Computed values

| Compound | Space group | System | experiment | Functional | Remark | Result |
|---|---|---|---|---|---|---|
| monoclinic LaPtGe<sub>2</sub> | #11 | Sn<sub>Ge</sub> (3-fold site), 1 in 16 | - | PET-MAD-S 1.6 (machine-learned potential) | - | substitution energy 0.3 eV |
| Ag3NbSe2Te2 | Cmm2 | Cd substituting for Ag (site 2 of 2), 1 in 12 | - | r²SCAN+rVV10 | doubtful: it includes the strain energy of another functional's geometry | substitution energy 0.3 eV |
| rhombohedral Sc<sub>4</sub>Cu<sub>2</sub>ZnAl | #166 | Zn<sub>Cu</sub><sup>0</sup>, 32-atom cell, from the pure elements | - | HSE06 | doubtful: it includes the strain energy of another functional's geometry | E<sub>f</sub> -0.3 eV |
| rhombohedral PdPt<sub>2</sub>Sb<sub>2</sub> | #166 | - | - | r2SCAN | - | formation energy from the elements -0.4 eV/atom |
| rhombohedral FrCrSe<sub>2</sub> | #160 | - | - | HSE12s | - | magnetic moment per atom 0.8 μB/atom |
| monoclinic Sc<sub>6</sub>InAl<sub>5</sub> | #12 | Cd<sub>Al</sub> (site 3 of 3), 1 in 10 | - | r2SCAN | - | unit-cell parameter a 8.390 Å; cell length b 14.48 Å; lattice parameter c 4.825 Å; average distance from the dopant site to its 8 nearest neighbors 2.977 Å; ΔV<sub>atom</sub>/V<sub>atom</sub> 1.351 % |
| TiMoGe<sub>4</sub> | - | slab model of the (110) surface, about 8 Å thick (on the ordered crystal's own axes), with Al for the outermost Ge | - | LDA | - | workfunction 4.2 eV |
| rhombohedral Sc<sub>2</sub>IrPt<sub>3</sub> | #166 | - | - | r2SCAN | - | average volume per atom 17 A^3/atom |
| trigonal Ca<sub>2</sub>PdAu<sub>3</sub>In<sub>2</sub> | #156 | v<sub>Ca</sub><sup>0</sup> (14-fold site), 32-atom cell, from the pure elements | - | rMS-RPBEl | doubtful: it includes the strain energy of another functional's geometry | E<sub>f</sub> 2.9 eV |
| Hf2NbWC4 | P-1 | Mn substituting for Nb, 1 in 4 | - | r2SCAN | - | unit-cell parameter a 3.183 Å; cell length b 5.517 Å; lattice parameter c 5.520 Å; average distance from the dopant site to its 6 nearest neighbors 2.191 Å; ΔV<sub>atom</sub>/V<sub>atom</sub> -0.880 % |
| Rb3NbSeTe3 | R3m | neutral Rb vacancy, 32-atom cell | - | r2SCAN | - | average nearest-neighbor outward relaxation at the defect site -0.012 Å; max. displacement of host atoms 0.388 Å |
| hexagonal FrPbCO<sub>3</sub>F | #187 | (11-20) facet, 10.8 Å film | - | HSE06 | - | avg. NN distance r<sub>NN</sub> 1.874 Å; distance between the top and bottom atomic planes of the slab 10.63 Å; closest atom–atom distance 1.249 Å |
| La2Pd5Pt3Al6 | Pm | - | - | rSCAN | doubtful: it includes the strain energy of another functional's geometry | enthalpy of mixing ΔH<sub>mix</sub> from the R-3m end members LaPt<sub>4</sub>Al<sub>3</sub> and LaPd<sub>4</sub>Al<sub>3</sub> 35.25 meV atom⁻¹ |
| Y2GaSi2 | P4/mbm | Zn substituting for Ga, 1 in 6 | - | PBEsol | - | substitution energy 0.1 eV |
| rhombohedral Pt<sub>2</sub>Te<sub>3</sub> | #167 | Au<sub>Pt</sub>, 1 in 12 | - | PBEsol | - | N(E) within ~0.4 eV of E<sub>F</sub> 0.466 states/eV per atom |
| Ba4Au5Ge3 | Cm | neutral Ba vacancy (next to 6 Au, 1 Ba and 6 Ge), 36-atom cell | - | optB88-vdW | - | N(E) within ~0.4 eV of E<sub>F</sub> 0.421 states/eV per atom |
| tetragonal ZrAu<sub>2</sub> | #139 | - | - | r2SCAN | - | N(E) within ~0.2 eV of E<sub>F</sub> 0.551 states/eV per atom; Fermi velocity averaged over the Fermi surface 2.573 10⁵ m/s |
| orthorhombic Y<sub>6</sub>Zn<sub>5</sub>Sn | #71 | - | - | PBEsol | - | unit-cell parameter a 5.022 Å; cell length b 7.119 Å; lattice parameter c 15.10 Å |
| orthorhombic BaCaZnAs<sub>2</sub> | #36 | (110) facet, 8.4 Å film | - | PET-OMat-S (machine-learned potential) | - | surface energy 0.7 J/m2 |
| orthorhombic CaLa<sub>3</sub>Pt<sub>2</sub> | #26 | (110) facet, 4.3 Å film | - | SG4 | doubtful: it includes the strain energy of another functional's geometry | surface energy 0.8 J/m2 |
| CaTaNO2 | I4/mcm | Nb substituting for Ta, 1 in 8 | undoped CaTaNO2 (alloy, Pnma): band gap = 2.48 eV (diffuse reflectance) | r2SCAN | - | calculated widest gap in the density of states around E<sub>F</sub> 1.442 eV; calculated occupied-unoccupied gap 1.442 eV |
| tetragonal Ti<sub>2</sub>NiAl | #139 | (100) facet, 10.3 Å film | - | PBEsol | - | surface energy 2.0 J/m2 |
| In4N3P | P3m1 | Ga substituting for In (site 2 of 4), 1 in 16 | - | PBEsol | - | N(E) within ~0.4 eV of E<sub>F</sub> 0.094 states/eV per atom |
| orthorhombic V<sub>2</sub>CrRh<sub>5</sub> | #38 | - | - | WC | not the ground state | N(E) within ~0.4 eV of E<sub>F</sub> 0.954 states/eV per atom; spin polarization around the Fermi energy -4.33 %; largest local spin magnetic moment μ<sub>spin</sub> 1.853 μ_B |
| hexagonal TaNiGa | #187 | (11-20) facet, 10.3 Å film | - | PBEsol | - | workfunction 4.8 eV |
| trigonal InGa<sub>3</sub>P<sub>3</sub>Sb | #156 | Zn<sub>Ga</sub> (next to 1 P and 3 Sb), 1 in 12 | - | optPBE-vdW | doubtful: the moment doesn't fit the electron count, so bands are partly filled on this k-mesh | net spin magnetization integrated over the cell 0.567 μ_B; largest local spin magnetic moment μ<sub>spin</sub> 0.061 μ_B |
| ilmenite NiTiO3 | R-3 | Cl substituting for O, 1 in 24 | - | DD-r²SCANH | not the ground state | calculated widest gap in the density of states around E<sub>F</sub> 2.625 eV; calculated occupied-unoccupied gap 0.724 eV; net spin magnetization integrated over the cell 15 μ_B; largest local spin magnetic moment μ<sub>spin</sub> 1.726 μ_B |
| orthorhombic Cs<sub>2</sub>CuMnI<sub>3</sub>Cl<sub>3</sub> | #42 | - | - | HSE06 | - | magnetic moment per atom 0.4 μB/atom |
| cubic MgPtPdAl | #216 | (110) facet, 13.1 Å film | - | HISS | doubtful: it includes the strain energy of another functional's geometry | surface energy 1.2 J/m2 |
| monoclinic KCaBrI<sub>2</sub> | #11 | (010) facet, 9.2 Å film | - | r²SCAN+D3(BJ) | - | electron affinity χ 1.9 eV |
| B1 tantalum carbide | - | Sc<sub>Ta</sub>, 1 in 27 | - | r2SCAN | - | substitution energy -1.3 eV |
| monoclinic La<sub>4</sub>GeSb | #11 | - | - | SevenNet-l3i5 (machine-learned potential) | doubtful: it relaxed to a cell whose proportions differ from the given one's by over 8% | average volume per atom 32 A^3/atom |